| compound | symmetry | case | theory | result | experiment |
|---|---|---|---|---|---|
| hexagonal Ga2Fe6B | P-62m, No. 189 | - | DFT-r2SCAN | energy cost of the most favourable interchange of two atoms of different species 1.36 eV | - |
| orthorhombic NbLaN2 | Pnma, No. 62 | - | DFT-r2SCAN | bulk modulus K 196 GPa | - |
| orthorhombic RuNbB3 | Cmcm, No. 63 | - | DFT-r2SCAN | ΔHf -0.60 eV/atom | - |
| Sr5SnNb36O96 | Pm | - | DFT-r2SCAN | volume 13.1 Å³/atom | - |
| tetragonal Hg2GeTe4 | I-4, No. 82 | - | r2SCAN+rVV10 | theoretical E_gap 0.43 eV | band gap = 0.4 eV (polycrystal, Goldsmid-Sharp estimate from the measured Seebeck maximum) |
| (112)-oriented tetragonal GaBa3O5 surface | I4/mcm, No. 140 | - | DFT-r2SCAN | surface formation energy 0.65 J m⁻² | - |
| rhombohedral Zr5La3N8 | R-3m, No. 166 | - | DFT-r2SCAN | net magnetization 0.00 μB per atom | - |
| (110)-oriented A15 IrTi3 surface | - | - | r2SCAN+rVV10 | surface formation energy 2.45 J m⁻² | - |
| (110)-oriented orthorhombic TlTaTi2 surface | Cmcm, No. 63 | - | DFT-r2SCAN | surface formation energy 1.52 J m⁻² | - |
| BiInS | C2/m | - | r2SCAN+rVV10 | elastic shear modulus 10 GPa; E-modulus 25 GPa | - |
| orthorhombic TlCsF4 | Pbcm, No. 57 | Cr substituting for Tl (CrTl) | r2SCAN, against HSE06's band edges | donor depth below Ec 1.95 eV; depth of the defect's deepest level from the nearer band edge 1.95 eV; photon energy ħω_max at the maximum of the defect emission band 1.27 eV; classical capture barrier 0.30 eV | - |
| rhombohedral InCdSbTe | R3m, No. 160 | - | r2SCAN+rVV10 | ΔHf -0.34 eV/atom | - |
| YRu2P2 | I4/mmm | - | DFT-r2SCAN | bulk modulus K 171 GPa | - |
| Nb4InC2 | Cmcm | - | DFT-r2SCAN | net magnetization 0.00 μB per atom | - |
| beta-cristobalite SiO2 | I-42d, No. 122 | - | DFT-HSE06 | theoretical Eg (direct) 7.60 eV; density 2.16 g/cc; energy above the convex hull of competing phases -376 meV per atom | SiO2 (P42/mnm): optical gap = 8.75 eV (single crystal, 290 K, optical absorption threshold); SiO2 (hexagonal): density = 2650 kg/m³ (298 K) |
| Cu2HgSiTe3Se | Cm | (001) surface | r2SCAN+rVV10 | surface formation energy 0.44 J m⁻² | - |
| (10-1)-oriented monoclinic Sn11CaBa4O16 surface | Pm, No. 6 | - | DFT-r2SCAN | surface formation energy 0.42 J m⁻² | - |
| rhombohedral Hf5SrBa4O15 | R-3m, No. 166 | - | DFT-HSE06 | theoretical E_gap 5.21 eV | - |
| (0001)-oriented rhombohedral HfCaO3 surface | R-3, No. 148 | - | DFT-r2SCAN | surface formation energy 0.98 J m⁻² | - |
| tetragonal LiNaS | P4/nmm, No. 129 | - | DFT-r2SCAN | elastic shear modulus 26 GPa; E-modulus 64 GPa | - |
| monoclinic Y2OBr2 | C2/m, No. 12 | - | vdW-DF3-opt2 | density 4.67 g/cc; N(EF) 0.45 per eV per atom | - |
| orthorhombic Cu2Ba3O5 | Immm, No. 71 | - | DFT-r2SCAN | net magnetization 0.00 μB per atom | - |
| tetragonal Al7Cd16Ag8SbS32 | I-42m, No. 121 | - | r2SCANh | theoretical band gap with SOC 1.60 eV; density 4.40 g/cc; energy above the convex hull of competing phases 21 meV per atom | - |
| (0001)-oriented hexagonal NbInS2 surface | P-6m2, No. 187 | - | DFT-r2SCAN | electron work function 3.79 eV | - |